Simulation summary

| Crystal | Space group | System | Theory | Remark | Result | observed |
|---|---|---|---|---|---|---|
| AgHg₂BS₄ | I4̄2m | (001) surface plane | DFT (r2SCAN) | - | ionization energy 5.20 eV | - |
| NbMnGe | P6̄2m | - | DFT (r2SCAN) | - | elongation of the equilibrium shape 1; flatness of the equilibrium shape 1.04; mean surface energy of the equilibrium shape 1.899 J/m²; formation energy of a 5 nm particle -0.202 eV per atom; sphericity of the equilibrium shape 0.95 | - |
| ZrMoO₅ | C2/c | Mgᵢ defect | the study of a defect (r2SCAN, against HSE06's band edges, with one trapped carrier's self-interaction removed) | - | defect's formation energy in mid-gap, under the growth that favours it -0.83 eV; interstitial's formation energy in mid-gap, from its element -5.94 eV | - |
| Sr₂CaTeO₆ | P2₁/c | (001) surface plane | HSE06, as a correction to r2SCAN | from the mean of two faces 1.1 eV apart; about 1.5 eV less on a face of like energy | electron affinity by HSE06 0.66 eV; ionisation energy by HSE06 at the most stable face 6.13 eV | - |
| VSbO₄ | Pbcn | - | r2SCAN+rVV10 | - | magnetic moment 0.00 μB per atom | - |
| Ra₅Nb₄O₁₅ | P3̄m1 | (0001) surface plane | r2SCAN+rVV10 | - | surface energy 0.73 J/m² | - |
| TaBeB | P6₃/mmc | - | DFT (r2SCAN) | - | shear modulus 240 GPa; Young's modulus 547 GPa | - |
| AgZn₂O(BO₃) | P2₁/c | - | hybrid DFT (HSE06) | - | magnetic moment 0.00 μB per atom | - |
| SmSnF₇ | P2₁/c | - | DFT (r2SCAN) | - | depth of the self-trapped hole's level 4.50 eV; hole self-trapping energy 1.99 eV; hole hopping barrier 0.591 eV | - |
| Ta₆Nb₅Rh | Immm | - | DFT (r2SCAN) | - | formation energy -0.12 eV per atom | - |
| YB₆ | Pm3̄m | (111) surface plane | RPA, on RPBE's structures | - | adsorption energy of CO in the RPA -0.68 eV | - |
| RbMgPO4 | Pnma | - | DFT (r2SCAN) | - | formation energy -2.71 eV per atom | - |
| Ti₃B₂ | P4/mbm | (210) surface plane | DFT (r2SCAN) | - | surface energy 2.88 J/m² | - |
| NiAs-type VP | - | - | optB86b-vdW | - | volume 13.2 Å³ per atom | volume = 13.62 Å³/atom (diffraction) |
| L12 Pd₃Sn | - | (111) surface plane | r2SCAN+rVV10 | - | work function 4.76 eV | - |
| K₂PdO₂ | Immm | - | hybrid DFT (HSE06) | - | calculated least direct gap 3.52 eV | - |
| NiIr8 | I4/mmm | (301) surface | the study of adsorption in HSE06+D4 (starting from r2SCAN's structures) | - | adsorption energy of H by HSE06+D4 -0.79 eV; adsorption energy of CO by HSE06+D4 -2.55 eV; adsorption energy of H less that of CO by HSE06+D4 1.75 eV | - |
| PbHg₇Zn₂₄S₃₂ | Cm | - | r2SCANh | - | magnetic moment 0.00 μB per atom | - |
| EuRh₃B | Pm3̄m | - | r2SCAN+rVV10 | - | calculated band gap 0.00 eV | - |
| ScAl₃N₄ | Cm | - | hybrid DFT (HSE06) | - | calculated band gap 5.05 eV | - |
| NaZn₂InTe₄ | I4̄2m | - | r2SCAN+rVV10 | - | density 4.99 g/cm³; energy above competing phases 59 meV/atom; cohesive energy 2.72 eV/atom | - |
| Y₂Fe₂Co₁₅ | R3̄m | - | DFT (r2SCAN) | - | elongation of the equilibrium shape 1.03; flatness of the equilibrium shape 1; share of the equilibrium shape on its main form of face 28 %; mean surface energy of the equilibrium shape 2.16 J/m²; formation energy of a 5 nm particle 0.120 eV per atom; sphericity of the equilibrium shape 0.97 | - |
| CaGdO₂ | R3̄m | - | DFT (r2SCAN) | - | density 6.75 g/cm³; energy above competing phases 111 meV/atom; cohesive energy 6.00 eV/atom; states at Fermi level 0.29 per eV per atom | - |
| Y₅PS₄ | I4/m | - | r2SCAN+rVV10 | - | density 4.71 g/cm³; energy above competing phases 1 meV/atom; cohesive energy 6.02 eV/atom; states at Fermi level 0.42 per eV per atom | - |